Calculated properties

Task: estimate the rVV10 result for Sr2TiSnO6 [P4/mmm].
Answer: computed direct band gap 2.298 eV

Q: What does HSE06@PBE give for MgGeO<sub>2</sub> [C2/m, no. 12] (pressure: 10 GPa)?
A: The computed direct band gap is 3.874 eV.

When GaP (F-43m) is measured, the smallest direct gap is 2.78 eV (298 K, at zone centre).
Q: What does r2SCAN+D4 give for zinc-blende GaP [F-43m, no. 216]?
A: The computed direct band gap is 2.457 eV.

When BaFBr (P4/nmm) is measured, the band gap is 8.3 eV (excitation spectrum threshold).
Task: estimate the PBE+D3 result for matlockite-type BaFBr.
Answer: computed direct band gap 4.827 eV

Task: estimate the HSE06@PBE result for GeSi<sub>3</sub>O<sub>8</sub> [C2, no. 5] (ε<sub>biax</sub> = -1.6% in the (100) plane).
Answer: computed direct band gap 6.752 eV

Q: What does HSE06@PBE give for NaAgClBr [R3m, no. 160] (+1.5% biaxial strain in (0001), no Poisson relaxation)?
A: The computed direct band gap is 3.655 eV.

As measured, Ta2O5 (Amm2) has a band gap of 4.0 eV (powder, diffuse reflectance).
Task: estimate the r²SCAN result for B-Ta<sub>2</sub>O<sub>5</sub>.
Answer: computed direct band gap 3.792 eV

When CdZnSe2 (alloy, F-43m) is measured, the band gap is 2.1 eV (experimental value quoted from Adachi's 2009 compilation).
Q: What does HSE06@PBE give for CdZnSe<sub>2</sub> [R3m, no. 160]?
A: The computed direct band gap is 1.593 eV.

As measured, unstrained BaO (NaCl type, Fm-3m) has a smallest direct gap of 3.98 eV (single crystal, 2 K, direct gap at X point).
Q: What does r2SCAN+rVV10 give for BaO [P4/nmm, no. 129] (keeping the PbO lattice)?
A: The computed direct band gap is 3.026 eV.

Q: What does HSE06@PBE give for W<sub>3</sub>MoS<sub>4</sub>Se<sub>4</sub> [Pmm2, no. 25] (ε<sub>biax</sub> = -1% in the (010) plane)?
A: The computed direct band gap is 1.446 eV.

Q: What does PBE give for Sr<sub>2</sub>AlNbO<sub>6</sub> [P4/mmm, no. 123] (ε<sub>biax</sub> = -0.8% in the (001) plane)?
A: The computed direct band gap is 1.192 eV.

Q: What does vdW-DF give for Ba<sub>3</sub>HfSn<sub>2</sub>O<sub>9</sub> [P4/mmm, no. 123]?
A: The computed direct band gap is 1.771 eV.